First-principles data

Compound; Symmetry; System; Theory; Remark; Result; lab value
NiKCs2F5; P4/mbm; -; PBE+U; -; "lattice constant a 7.795 angstrom; c 6.760 angstrom"; -
TiAsCl; P3m1; +1% (0001) biaxial strain, out-of-plane dimension fixed; PBE+D3(BJ); -; wavenumber of the lowest-lying optical phonon at the Brillouin zone centre (negative if imaginary) 137.8 cm-1; -
ReMoS2Se2; P-6m2; -; rev-vdW-DF2; -; V/N 19 Å³/atom; -
D03 GaFe3; -; at p = 5 GPa; PBEsol; -; net magnetization 1.5 μB/atom; -
antiperovskite tetramanganese nitride; Pm-3m; -; PET-OMat-S (machine-learned potential); without LO-TO splitting; highest Γ-point phonon frequency 613 cm-1; -
MnCoPtCu; Pmmm; -; MACE-MPA-0 (machine-learned potential); -; V/N 13 Å³/atom; -
Al2O3 (alumina); Fdd2; -; PET-OMat-S (machine-learned potential); -; V/N 9 Å³/atom; Al2O3 (R-3c): volume 8.47 Å³/atom (diffraction)
KSbSeTe; -; sheet; revPBE+D3(BJ); -; CBM depth below vacuum 3.9 eV; -